DFT results

Crystal	Space group	Case	Method	Remark	Result	lab value
GeSn₂N₄(010) slab	#11	5.0 Å thick film	SevenNet-l3i5 (machine-learned potential)	-	E_surf 1.52 J m-2	-
ordered Ta₀.₂Nb₀.₈N	#187	C substituting for N (site 1 of 3), on 1 of 20 sublattice sites	DFT-r2SCAN	doubtful: it includes the strain energy of another functional's geometry	energy of substitution 1.83 eV	-
WC-type niobium mononitride(112̄0) slab	#187	11.8 Å thick film	PET-OMat-S (machine-learned potential)	-	E_surf 2.72 J m-2	-
Zn₂MgCd₃Te₆	#157	-	DFT (LDA)	-	hole eff. mass (directional harmonic avg.) 0.210 m0; polycrystalline shear modulus in the Voigt-Reuss-Hill approximation 16.78 GPa; Young's modulus (Voigt–Reuss–Hill average) 44.88 GPa; Poisson's ratio (Voigt–Reuss–Hill average) 0.338; longitudinal sound velocity vl (polycrystalline) 3.510 km/s; shear sound speed (polycrystalline) 1.738 km/s	-
zinc silicon nitride(112̄0) slab	#156	7.6 Å thick film	DFT-PBEsol	-	computed lowest direct band-gap energy E_dir 1.118 eV	-
rock-salt ZnO	Fm-3m	-	DFT-PBEsol	-	longitudinal sound velocity vl (polycrystalline) 6.333 km/s; shear sound speed (polycrystalline) 3.151 km/s; Debye temperature derived from elastic moduli 493.6 K	ZnO (P63mc): Debye temperature = 440 K (calorimetric, adiabatic calorimetry below 20 K); ZnO (hexagonal, point group 6mm, P63mc): longitudinal speed of sound = 6400 m/s (single crystal, extensional mode); ZnO (zincite, P63mc): transverse speed of sound = 2.95 km/s
PbAl₂Mn₂Ge	#99	Mo substituting for Mn, dopant: Mo, 25%	DFT-PBE	-	D(E) averaged from about 0.4 eV below to about 0.4 eV above EF 0.434 states/eV per atom; spin polarization near EF 0.49 %; net spin magnetic moment per cell 7.894 Bohr magnetons; max. atomic spin moment ms 2.848 Bohr magnetons	-
AgBaAs	#194	neutral As vacancy defect, cell size N_atoms = 24	HSEsol	-	computed E_gap (HOMO-LUMO) 0.000 eV	-
GaSe	-	neutral Se vacancy in a sheet, 36-atom cell	DFT-PBE	-	electron affinity χ 4.65 eV	-
Al₃Ag₂Ni(110) slab	#123	6.3 Å thick film	DFT-PBE	-	avg. NN distance rNN 2.638 Å; slab thickness d between the centres of the outermost atoms 4.312 Å; shortest interatomic contact 2.410 Å	-
ordered Mg₀.₅Zn₀.₅O(100) slab	#40	14.8 Å thick film	DFT-PBE	-	computed E_gap 1.79 eV	Mg0.5Zn0.5O (alloy, P63mc): band gap = 4.5 eV (film)
Ga₂InSb₃	#1	-	DFT-PBEsol	-	cell parameter a 4.423 Å; b 7.663 Å; c 11.69 Å	-
In2SeS	R3m	neutral S-on-Se antisite, 28-atom cell, from the pure elements	PBE+D3(BJ)	-	E_form -0.25 eV	-
PtIrGeSi	#11	-	revPBE	-	D(E) averaged from about 0.2 eV below to about 0.2 eV above EF 0.151 states/eV per atom	-
Ni₃Co₃Fe₂	#99	Ru substituting for Fe (next to 4 Co and 8 Ni), dopant: Ru, 12.5%	DFT-PBEsol	-	cell parameter a 3.496 Å; c 6.976 Å; average bond length at the dopant site (12 nearest neighbors) 2.487 Å; ΔV_atom/V_atom 0.790 %	-
rhombohedral perovskite caesium germanium bromide	-	-	DFT-r2SCAN	-	calculated density 4.063 g/cm3; avg. NN distance rNN 2.829 Å; cell parameter a 7.927 Å; c 10.03 Å; average Br nearest-neighbor distance 2.544 Å	a = 7.899, c = 9.998 Å (powder X-ray diffraction)